At the GGA-PBEsol level, RuNiGe$_2$ in P2$_1$ shows an a-axis length of 4.697 Å, a b-axis length of 4.756 Å, a cell parameter along the c axis of 4.736 Å, a mass per unit volume of 9.577 g/cm³, a nearest-neighbor distance averaged over all atoms of 2.422 Å and an angle between the a and c axes of the conventional cell of 90.10 degrees.
According to GGA-PBE, CsAgO in I4/mmm (initial symmetry I4/mmm) has an a-axis length of 10.42 Å, a cell parameter along the c axis of 6.298 Å, a mass per unit volume of 4.991 g/cm³, a nearest-neighbor distance averaged over all atoms of 2.393 Å and a minimum pair distance r$_{min}$ around Ag sites of 2.071 Å. In the lab, it shows a = 10.243, c = 6.168 Å (diffraction). In the lab, CsAgO (KAgO type, I-4) shows a density of 5.1 g/cm³ (directly measured density).